Calculated properties

According to HSE06 hybrid DFT, orthorhombic molybdenum diphosphide (MoP₂) [No. 36] (+2.25% shear deformation between [001] and [010]) has a calculated energy band gap of 0.0 eV. Measurements on unstrained MoP2 (orthorhombic Cmc21) find a band gap of 0 eV (metallic, no gap). At the vdW-DF3-opt2 level, tetragonal BaCu₃In [No. 107] (lattice fixed to that of BaAg₃In) shows a calculated energy band gap of 0.0 eV. At the PBEsol+DMFT level, MoSTe [R3m] (+2% biaxial strain in the (0001) plane, other dimensions held) shows a calculated energy band gap of 0.4 eV. According to HSE06 hybrid DFT, ilmenite-type magnesium titanate has a calculated energy band gap of 5.3 eV. In the lab, it shows a band gap of 3.7 eV (geikielite).